{"compound": "Tl2CdSnSe4", "space_group": "I-42m", "system": "structure from r2SCAN with the rVV10 vdW correction", "method": "evGW0", "calculated bandgap [eV]": 1.63, "experiment": "band gap = 1.39 eV (optical)"}
{"compound": "andradite (Ca3Fe2Si3O12)", "method": "BLYP", "m_spin(Fe) [μB]": 3.84}
{"compound": "anatase TiO2", "space_group": "I4_1/amd", "method": "PET-OMAD, harmonic, on a structure that the potential relaxed and DFT didn't", "remark": "without LO-TO splitting", "highest-frequency Γ mode without LO–TO splitting [cm⁻¹]": 614, "experiment": "highest zone-centre phonon = 639 cm⁻¹ (anatase, powder, Raman)"}
{"compound": "orthorhombic GdScO3", "method": "PBE0", "unit-cell parameter a [Å]": 5.739, "b-axis length [Å]": 7.951, "length of lattice vector c [Å]": 5.478, "experiment": "a = 5.745, b = 7.931, c = 5.481 Å (orthorhombic perovskite, Pnma setting, powder X-ray diffraction, on the paper's own axes)"}
{"compound": "Cs2ZnGe3S8", "space_group": "P2_1/c", "method": "revTPSS", "mean atomic volume [Å^3/atom]": 30.0, "experiment": "volume = 27.55 Å³/atom (293 K, diffraction)"}
{"compound": "mullite-type Bi2Ga4O9", "method": "BEEF-vdW", "mean atomic volume [Å^3/atom]": 13.8, "experiment": "volume = 12.96 Å³/atom (diffraction)"}
{"compound": "cubic KNbO3", "method": "r2SCAN0", "rigidity modulus μ of the isotropic aggregate [GPa]": 137, "isotropic Young's modulus [GPa]": 338, "effective isotropic Poisson ratio": 0.237, "stiffness matrix element C11 [GPa]": 463, "stiffness matrix element C12 [GPa]": 90.3, "stiffness matrix element C13 [GPa]": 90.3, "experiment": "C11 = 255 GPa (cubic, high-temperature cubic phase), C12 = 80 GPa (cubic, high-temperature cubic phase)"}
{"compound": "Pt2Al3", "space_group": "P-3m1", "method": "RPBE", "mean atomic volume [Å^3/atom]": 16.6}
{"compound": "MnGa4", "space_group": "Im-3m", "method": "DFT (r2SCAN)", "mean atomic volume [Å^3/atom]": 17.3}
{"compound": "Heusler Ni2TiGa", "space_group": "Fm-3m", "method": "PBE0", "ΔH_f [eV atom⁻¹]": -0.57, "experiment": "formation enthalpy = -170 kJ/mol (298 K, direct reaction calorimetry)"}
{"compound": "trigonal Li2ZrF6", "method": "DFT-PBEsol", "unit-cell parameter a [Å]": 4.978, "length of lattice vector c [Å]": 4.638, "experiment": "a = 4.973, c = 4.658 Å (hexagonal)"}
{"compound": "BaAg2SnS4", "space_group": "I222", "method": "PBE0", "unit-cell parameter a [Å]": 6.850, "b-axis length [Å]": 7.281, "length of lattice vector c [Å]": 8.215, "experiment": "a = 6.885, b = 7.122, c = 8.136 Å (single crystal, single-crystal X-ray diffraction, on the paper's own axes)"}
{"compound": "TaCl5", "space_group": "C2/m", "method": "DFT (r2SCAN)", "mean atomic volume [Å^3/atom]": 28.7, "experiment": "volume = 26.38 Å³/atom (193 K, diffraction)"}
{"compound": "dolomite CaMg(CO3)2", "space_group": "R-3", "method": "revTPSS", "K_0 [GPa]": 91, "experiment": "bulk modulus = 94.9 GPa (dolomite, single crystal, 298 K, adiabatic)"}
{"compound": "Ti2InC MAX phase", "method": "revPBE+D3", "rigidity modulus μ of the isotropic aggregate [GPa]": 113, "isotropic Young's modulus [GPa]": 270, "effective isotropic Poisson ratio": 0.191, "stiffness matrix element C11 [GPa]": 315, "stiffness matrix element C12 [GPa]": 71.9, "stiffness matrix element C13 [GPa]": 63.6}
{"compound": "argyrodite-type Ag7AsS6", "method": "r2SCAN+D3", "mean atomic volume [Å^3/atom]": 20.1, "experiment": "volume = 20.52 Å³/atom (diffraction)"}
{"compound": "tetragonal LaC2", "space_group": "I4/mmm", "method": "optB86b-vdW", "ΔH_f [eV atom⁻¹]": -0.25, "experiment": "formation enthalpy = -17 kcal/mol (298 K)"}
{"compound": "hexagonal YMnO3", "space_group": "P6_3cm", "method": "PBE+U", "ΔH_f [eV atom⁻¹]": -2.97}
{"compound": "NaSmP2S6", "space_group": "P2_1/c", "method": "B3LYP", "mean atomic volume [Å^3/atom]": 24.1, "experiment": "volume = 21.80 Å³/atom (diffraction)"}
{"compound": "Sc5Ga3", "space_group": "P6_3/mcm", "method": "DFT-PBEsol", "ΔH_f [eV atom⁻¹]": -0.55, "experiment": "formation enthalpy = -475 kJ/mol (give or take 0.021, by high-temperature direct synthesis calorimetry)"}
{"compound": "Ca2AlTaO6", "space_group": "P21/c", "method": "r2SCAN0", "unit-cell parameter a [Å]": 5.339, "b-axis length [Å]": 5.394, "length of lattice vector c [Å]": 9.257, "β [°]": 125.09}
{"compound": "delta-Er2S3", "method": "PBE+D3", "ΔH_f [eV atom⁻¹]": -2.17}
{"compound": "Rb3Ta2AsS11", "space_group": "Cc", "method": "r2SCAN+D4", "unit-cell parameter a [Å]": 14.548, "b-axis length [Å]": 12.920, "length of lattice vector c [Å]": 9.653, "β [°]": 99.17}
{"compound": "rock-salt PbTe", "space_group": "Fm-3m", "method": "B3LYP", "mean atomic volume [Å^3/atom]": 37.0, "experiment": "volume = 33.90 Å³/atom (diffraction)"}